Simulation summary

BaCoO2 in P3121 | r2SCAN+U+rVV10 | volume: 16.6 Å^3/atom; vs measured: volume = 16.62 Å³/atom (diffraction)
PdSi2Se5 in Amm2 | optB86b-vdW | crystal density: 4.56 g cm⁻³ | formation energy ΔE_cp relative to the most competing phases: 36 meV atom⁻¹
ReSeBr3 in C2/m | r2SCAN+rVV10 | magnetic moment: 0.00 μB per atom
TlI-type AgCl in Cmcm | HSEsol | calculated band-gap energy: 1.67 eV; vs measured: AgCl (Fm-3m): band gap = 3.0 eV
CsBr3 in Pnma | r2SCAN+rVV10 | calculated band-gap energy: 2.43 eV
RbAlGe3O8 in P-1 | r2SCAN+rVV10 | crystal density: 4.66 g cm⁻³ | formation energy ΔE_cp relative to the most competing phases: 18 meV atom⁻¹ | E_coh: 5.25 eV per atom
YMn2O5(OH) in Cm | derived from a Pourbaix diagram (r2SCAN+rVV10, with tabulated energies of ions and oxides) | maximum Pourbaix decomposition energy per Mn atom at pH 14 from 0.6 to 1.5 V: 0.54 eV
LuCuAs2 in P4/nmm | r2SCAN meta-GGA | volume: 17.9 Å^3/atom
MnTi6TeO16 in Cmmm | r2SCAN+U | crystal density: 4.69 g cm⁻³
Pb3ZrF10 in Cmcm | PBE0 | enthalpy of formation: -2.98 eV per atom
ordered MnSb0.5As0.5 in P-3m1 | r2SCAN meta-GGA | crystal density: 6.51 g cm⁻³ | formation energy ΔE_cp relative to the most competing phases: 38 meV atom⁻¹ | E_coh: 3.27 eV per atom | total DOS at the Fermi energy: 0.43 per eV per atom
Na2Pb6Te7 in Fm-3m | r2SCAN+rVV10 | magnetic moment: 0.00 μB per atom
Hg2Pd3VS6 in P-3m1, double counting: fixed, kelvin: 600 | PBEsol+DMFT at 600 K with a fixed double counting, paramagnetic | E_g (DMFT, paramagnetic): 0.0 eV | ratio of the DMFT effective mass to the band mass: 3.6 | coefficient of the T-linear electronic heat capacity per formula unit in DMFT: 61.7 mJ/(mol K²) | max. long-lived local moment m_z (DMFT, PM phase): 2.0 Bohr magnetons | largest DMFT instantaneous local moment m_inst along the spin quantisation axis: 2.42 Bohr magnetons
Na2TiO3 in C2/m | r2SCAN meta-GGA | enthalpy of formation: -2.66 eV per atom; vs measured: Na2TiO3 (phase not stated): formation enthalpy = -1551.6 kJ/mol (298.15 K)
SrAg2SnTe4 in I-42m | r2SCAN+rVV10 | enthalpy of formation: -0.55 eV per atom
Mg5Be2B12 in P6/mmm | DFT (PBE) | G-modulus: 93 GPa | Young's modulus: 230 GPa
KFePdF6 in Pmma | r2SCAN+U | enthalpy of formation: -2.34 eV per atom
BaCu2AcO5 in P4/mmm, temperature: 300 | PET-OMat, anharmonic (SCPH), at 300 K, on a structure that the potential relaxed and DFT didn't | volume at room temperature from SCPH with a machine-learned potential: 14.68 Å^3/atom
AgAsS2 in Pc | DFT (PBE) | crystal density: 4.76 g cm⁻³ | E_coh: 3.00 eV per atom; vs measured: AgAsS2 (smithite, C2/c): density = 4.926 g/cm³ (calculated from measured cell, X-ray)
K2PtCl4 in P4/mmm | DFT (PBE) | magnetic moment: 0.00 μB per atom
Mn2HF3 in P21 | r2SCAN+U | current spin polarization along the optimal direction: 0.0 % | maximum altermagnetic splitting ΔE_max: 0.00 eV | mean altermagnetic spin-splitting energy ⟨ΔE⟩: 0.000 eV | energy gain of the most stable altermagnetic configuration over the lowest non-altermagnetic one: 0.0 meV per magnetic atom
LiEu3N2 in R-3m | r2SCAN meta-GGA | volume: 22.4 Å^3/atom
KV2OF5 in Imma | r2SCAN+rVV10 | crystal density: 3.16 g cm⁻³ | formation energy ΔE_cp relative to the most competing phases: 67 meV atom⁻¹ | E_coh: 5.14 eV per atom | total DOS at the Fermi energy: 0.19 per eV per atom
BaCa2Bi2 in P-3m1 | r2SCAN meta-GGA | crystal density: 5.17 g cm⁻³ | formation energy ΔE_cp relative to the most competing phases: -54 meV atom⁻¹